Calculated properties

PET-OMAD-S+D3(BJ) (machine-learned potential) predicts that HgBr2 (space group P42/nmc) has a V/N of 30 A^3/atom. Measurements on HgBr2 (Cmc21) find a volume of 32.73 Å³/atom (diffraction).
MACE-MPA-0 (machine-learned potential) predicts that InBN<sub>2</sub> (space group P3m1) has a V/N of 11 A^3/atom.
PBE+D3(BJ) predicts that Mo3ReS5Se3 (space group No. 156) (+0.8% biaxial strain in the (0001) plane) has a V/N of 18 A^3/atom.
PBEsol predicts that IrMn (space group P4/mmm) (-1.2% biaxial strain in the (001) plane) has a V/N of 12 A^3/atom. Experimentally, unstrained IrMn (P4/mmm) has a volume of 13.53 Å³/atom (diffraction).